First-principles data

Sr4Fe4O11 (No. 65) by HSE → largest spin moment on one atom 4.129 μB; vs lab value: ordered moment 3.55 μB (orthorhombic oxygen-vacancy-ordered perovskite, powder, for Fe, neutron diffraction)
TaVSe5 (No. 107), external pressure of 3 GPa by GGA-PBEsol → change in volume -6.735 %
Ba3SeTe2 (P-6m2), on the lattice of Pb3SeTe2 by HSE03 → calculated smallest direct gap 2.098 eV
ordered W0.75Mo0.25Fe2 (No. 156), -2% biaxial strain parallel to (10-10) by GGA-PBE (remark: doubtful) → calculated band gap 0.00 eV
cubic CsSnI3, -1.6% biaxial strain parallel to (111) by GGA-PBE → mean in-plane stress, positive in tension -0.307 GPa
hexagonal close-packed Pb by r²SCAN → density of states within about 0.2 eV of the Fermi level 0.541 states/eV per atom
ordered Sc0.75In0.25N (No. 166) by AM05 → volume 11.5 Å³/atom
Ba3ZrSn2O9 (No. 164) by GGA-PBEsol → elastic constant C33 276.5 GPa, elastic constant C44 99.03 GPa